Computed values

compound & symmetry & system & theory & remark & result & experiment \\
\hline
β-tellurium dioxide & Pbca & -0.8% strain applied along the [001] axis & DD-r²SCANH & - & calculated minimum direct band gap 4.077 eV & unstrained TeO2 (Pbca): optical gap 3.7 eV (optical absorption) \\
M-type lutetium tantalate & - & - & SOGGA11 & - & calculated minimum direct band gap 4.511 eV & - \\
ordered Cd$_{0.25}$Zn$_{0.75}$O & R$\bar{3}$m & ε$_{biax}$ = -1% in the (0001) plane & r²SCAN+D4 & - & calculated minimum direct band gap 0.895 eV & Cd0.25Zn0.75O (alloy, P63mc): band gap 2.46 eV (film, near-band-edge luminescence) \\
ordered GeS$_{0.5}$Te$_{0.5}$ & R3m & - & optB86b-vdW & - & calculated minimum direct band gap 0.558 eV & - \\
GaAl$_{6}$P$_{4}$As$_{3}$ & R3m & ε$_{biax}$ = -0.8% in the (0001) plane & HSE06 & - & calculated minimum direct band gap 2.769 eV; strain energy E$_{s}$ 1.711 meV atom⁻¹; ⟨σ$_{∥}$⟩ (tension positive) -1.565 GPa & - \\
GeSc$_{2}$Te$_{4}$ & I$\bar{4}$m2 & - & HSE06 & - & calculated minimum direct band gap 0.825 eV & - \\
MgSr$_{2}$Br$_{6}$ & C2/m & - & DSH & - & calculated minimum direct band gap 5.687 eV & - \\
ZnSrSSe & R3m & - & B1WC & - & calculated minimum direct band gap 2.713 eV & - \\
Hf$_{3}$GeO$_{8}$ & I$\bar{4}$2m & with the lattice vectors of Hf$_{3}$SiO$_{8}$ & HSE06 & - & calculated minimum direct band gap 6.694 eV; modulus of rigidity (Hill average) 64.84 GPa; Hill-averaged Young's modulus 179.1 GPa; single-crystal elastic constant C11 436.0 GPa; single-crystal elastic constant C12 238.5 GPa; single-crystal elastic constant C13 138.2 GPa & - \\
magnesium metagermanate (MgGeO$_{3}$) & Pbca & ε$_{biax}$ = -2.25% in the (001) plane & HSE06 & - & calculated minimum direct band gap 5.151 eV; hole eff. mass (directional harmonic avg.) 6.537 m0; strain energy E$_{s}$ 8.186 meV atom⁻¹; ⟨σ$_{∥}$⟩ (tension positive) -5.254 GPa & unstrained MgGeO3 (Pbca): optical gap 5.68 eV (polycrystal, 295 K, diffuse reflectance) \\
ordered Zn$_{0.5}$Cd$_{0.5}$Te & P$\bar{4}$m2 & -3% strain applied along the [110] axis & HSE06 & - & calculated minimum direct band gap 1.691 eV & - \\
In3Al3As4P2 & Cm & - & r²SCAN-L & - & calculated minimum direct band gap 1.189 eV & - \\
C$_{4}$Br$_{2}$F$_{6}$Te & C2/c & pressure: 1.5 GPa & CAM-B3LYP+SOC & - & calculated minimum direct band gap 6.233 eV & - \\
cubic aluminum arsenide & - & ε$_{biax}$ = -2% in the (001) plane & HSE06@PBE & - & calculated minimum direct band gap 2.868 eV & unstrained AlAs (zincblende, F-43m): smallest direct gap 3.03 eV (300 K, excitonic gap, high impurity content, photoluminescence) \\
barium fluoride (BaF$_{2}$) & P4/nmm & -1.5% [110] uniaxial strain, lateral dimensions fixed & PBEsol+D3 & doubtful: the pseudopotential, basis or grid may have caused an error & calculated minimum direct band gap 6.593 eV & unstrained BaF2 (Fm-3m): smallest direct gap 11.0 eV (far-UV reflectance) \\
SnTiS$_{4}$ & I$\bar{4}$ & - & B3PW91 & - & calculated minimum direct band gap 2.596 eV & - \\
orthorhombic calcium zirconium oxide & Pnma & pressure: 8 GPa & HSE06 & - & calculated minimum direct band gap 5.789 eV & - \\
ordered AlAs$_{0.75}$Sb$_{0.25}$ & R3m & - & HSE06 & - & calculated minimum direct band gap 1.496 eV; hole eff. mass (directional harmonic avg.) 0.271 m0 & - \\
PtZrSr$_{2}$O$_{6}$ & I4/m & - & HSE06 & - & calculated minimum direct band gap 3.400 eV & - \\
KCs$_{2}$HSe$_{2}$O$_{8}$ & C2/m & - & evGW0@r²SCAN & - & calculated minimum direct band gap 7.907 eV & - \\
ordered Cd$_{0.25}$Hg$_{0.75}$S & R3m & - & HSE06 & - & calculated minimum direct band gap 0.707 eV & - \\
Tl$_{2}$GeBr$_{3}$Cl$_{2}$I & Cm & with the lattice vectors of Cs$_{2}$GeBr$_{3}$Cl$_{2}$I & HSE06 & - & calculated minimum direct band gap 1.844 eV; hole eff. mass (directional harmonic avg.) 1.065 m0 & - \\
BaGa2Se4 & Cccm & +0.75% biaxial strain in the (010) plane & r2SCAN & - & calculated minimum direct band gap 2.402 eV & - \\
PbTl$_{2}$HgBr$_{4}$ & C2/m & (100)-plane biaxial strain: -1.5%, cell clamped out of plane & HSE06 & - & calculated minimum direct band gap 2.810 eV & - \\
ZrSi$_{5}$C$_{6}$ & P$\bar{4}$m2 & - & HLE17 & - & calculated minimum direct band gap 1.312 eV & - \\
C$_{6}$H$_{6}$O$_{4}$ & P2$_{1}$ & - & HSE06+D3 & - & calculated minimum direct band gap 4.846 eV & - \\
Ta$_{2}$NaLiO$_{6}$ & Amm2 & - & HSE06@PBE & - & calculated minimum direct band gap 4.669 eV & - \\
C$_{6}$H$_{8}$O$_{4}$ & P1 & - & vdW-DF-cx & - & calculated minimum direct band gap 3.246 eV & - \\
Sn$_{2}$Al$_{2}$AgLiSe$_{8}$ & Imm2 & - & LDA & - & calculated minimum direct band gap 0.212 eV & - \\
NaBa2Sr2B3N6 & Fmmm & on the lattice of NaSr2Pb2B3N6 & HSE06 & - & calculated minimum direct band gap 3.674 eV; hole eff. mass (directional harmonic avg.) 0.696 m0 & - \\
AlIn$_{2}$PAs$_{2}$ & Pm & -1% strain applied along the [001] axis & HSE06 & - & calculated minimum direct band gap 1.175 eV & - \\
PtTiS$_{2}$Se$_{2}$ & P$\bar{3}$m1 & ε$_{biax}$ = -1.5% in the (11$\bar{2}$0) plane & B3LYP & - & calculated minimum direct band gap 0.623 eV & - \\